monoclinic CaAu3Sn3 (space group P2_1/m, monoclinic), (010) slab, 9.4 Å film
functional: HSE06 hybrid DFT
remark: doubtful: it includes the strain energy of another functional's geometry
surface energy per unit area: 0.61 J m-2

tetragonal AgInGa2 (space group P4/mmm, tetragonal), Ag-site Li, 1 in 8
functional: HSE12s
D(E) averaged from about 0.4 eV below to about 0.4 eV above EF: 0.336 states/eV per atom

orthorhombic BiSeO3Cl (space group P2_12_12_1, orthorhombic), neutral interstitial O, 24-atom cell, from the pure elements
functional: r2SCAN+D3(BJ)-ATM
E_form: 0.68 eV

cubic TiCr2 (space group Fd-3m, cubic), Ti-site Ga, 1 in 8
functional: DFT-LDA
remark: doubtful: it includes the strain energy of another functional's geometry
substitution energy: 0.47 eV

Mo3Cu (space group Pm-3n)
functional: AM05
D(E) averaged from about 0.4 eV below to about 0.4 eV above EF: 0.843 states/eV per atom
VRH shear modulus G: 107.2 GPa
VRH Young's modulus: 282.8 GPa
second-order elastic constant C11: 490.8 GPa
second-order elastic constant C12: 146.0 GPa
second-order elastic constant C44: 77.18 GPa

K3NaZn2Sn2 (space group Pm), neutral Zn-on-Na antisite, 32-atom cell
functional: DFT-LDA
calculated HOMO-LUMO energy gap ΔEHL: 0.000 eV

GeSi7 (space group R3m), In substituting for Si (site 12 of 14), 1 in 42
functional: r2SCAN meta-GGA
remark: doubtful
substitution energy: 1.18 eV

tetragonal Nb2IrPd (space group P4/mmm, tetragonal), (110) slab, 6.0 Å film
functional: r2SCAN+rVV10
WF: 4.31 eV

Rb2UO4 (space group I4/mmm), neutral U vacancy, 35-atom cell, from the pure elements
functional: MACE-MPA-0 (machine-learned potential)
E_form: 19.58 eV

rhombohedral AgInSe2 (space group R-3m, rhombohedral), (11-20) slab, 5.9 Å film
functional: r2SCAN meta-GGA
surface energy per unit area: 0.64 J m-2

HP2-SiS2 (space group P2_1/c, monoclinic), Si-site Co (site 3 of 3), 1 in 12
functional: HSE06 hybrid DFT
a-axis length: 7.497 Å
cell parameter along the b axis: 7.656 Å
c-axis lattice parameter: 15.26 Å
average distance from the dopant site to its 4 nearest neighbors: 2.207 Å
per-atom volume change ΔV/V0: 2.501 %

monoclinic Y2Rh2Zn (space group C2/c, monoclinic), (100) slab, 14.3 Å film
functional: r2SCAN meta-GGA
calculated Eg: 0.00 eV

In2Ga2SeTe3 (space group P3m1), Pb substituting for In (site 1 of 2), 1 in 8
functional: DFT-LDA
remark: doubtful: the moment doesn't fit the electron count, so bands are partly filled on this k-mesh
total spin magnetic moment of the cell: 0.571 Bohr magnetons
largest on-site spin moment: 0.096 Bohr magnetons

cubic Ca2NH (space group Fd-3m, cubic)
functional: r2SCAN meta-GGA
speed of sound (longitudinal, polycrystalline): 6.876 km/s
isotropic aggregate VS: 4.193 km/s
θD from elastic constants: 546.9 K

Zn6S3SeTe2 (space group P1), Cl substituting for S (site 1 of 3), 1 in 6
functional: r2SCAN meta-GGA
substitution energy: 1.49 eV

orthorhombic HfGeO4 (space group P2_12_12, orthorhombic)
functional: MACE-MPA-0 (machine-learned potential)
lowest ω_opt(Γ) (< 0 if imaginary): 100.5 1/cm

Cs3IrH6 (space group Fm-3m), (110) surface, 12.7 Å film
functional: HSE06 hybrid DFT
surface energy per unit area: 0.27 J m-2

rhombohedral Mg3Rh3In (space group R-3m, rhombohedral)
functional: DFT (PBEsol)
E_f: -0.43 eV/atom

monoclinic Hg7Se2Te5 (space group Cm, monoclinic), Se-site P (site 1 of 2), 1 in 6
functional: MS0
calculated HOMO-LUMO energy gap ΔEHL: 0.000 eV

trigonal TlCdSbCl6 (space group P312, trigonal)
functional: HSE06 hybrid DFT
cell volume per atom: 32.6 Å^3/atom

L10 FeNi (space group P4/mmm)
functional: SevenNet-0 (machine-learned potential)
cell volume per atom: 11.3 Å^3/atom
lab value: volume = 11.49 Å³/atom (diffraction)

hexagonal La3MnGaSe7 (space group P6_3, hexagonal), Se-site P (site 2 of 3), 1 in 28
functional: HSE06 hybrid DFT
remark: not the ground state
calculated maximum gap around the Fermi energy: 1.917 eV
calculated HOMO-LUMO energy gap ΔEHL: 0.423 eV
total spin magnetic moment of the cell: 19 Bohr magnetons
largest on-site spin moment: 4.460 Bohr magnetons

tetragonal ScHfSb (space group P4/nmm, tetragonal)
functional: TM
D(E) averaged from about 0.4 eV below to about 0.4 eV above EF: 0.797 states/eV per atom

hexagonal LaAg2Sn (space group P6_3/mmc, hexagonal)
functional: MACE-MPA-0 (machine-learned potential)
remark: without LO-TO splitting
highest phonon wavenumber at q = 0 (without LO–TO splitting): 119 1/cm

tetragonal Nb2W (space group I4/mmm, tetragonal), (001) slab, 9.7 Å film
functional: r2SCAN+SOC
WF: 3.83 eV

M-GdTaO4, Ta-site Ti, 1 in 4
functional: DFT (PBEsol)
total spin magnetic moment of the cell: 27 Bohr magnetons
largest on-site spin moment: 6.851 Bohr magnetons

Ba2Sr7 (space group P-31m), neutral Sr-on-Ba antisite, 27-atom cell, Ba-rich
functional: r2SCAN+D3(BJ)
E_form: -0.03 eV

monoclinic TaMoSe4 (space group Pm, monoclinic), nanosheet, 1 layer
functional: rVV10
WF: 5.54 eV

Sc3Ru2PdIn3 (space group P-62m), (10-10) surface, 19.8 Å film
functional: MS-PBEl
remark: doubtful: it includes the strain energy of another functional's geometry
surface energy per unit area: 1.48 J m-2

Cs2Sr2PAs (space group P4mm), Si substituting for As, 12.5% Si
functional: r2SCAN meta-GGA
remark: doubtful: differences from other cells or methods may come from unequal k-meshes, smearings or other settings
largest on-site spin moment: 0.476 Bohr magnetons

trigonal MgCd3Se3Te (space group P3m1, trigonal), (11-20) slab, 10.9 Å film
functional: HSE06 hybrid DFT
average nearest-neighbor distance: 2.620 Å
slab thickness between the outermost nuclei: 9.719 Å
shortest interatomic contact: 2.506 Å

perovskite CuSeO3 (space group Pnma, orthorhombic), Se-site Te, 25% Te
functional: HSE06 hybrid DFT
remark: doubtful
calculated maximum gap around the Fermi energy: 2.902 eV
lab value: undoped CuSeO3 (phase not stated): band gap = 3.9 eV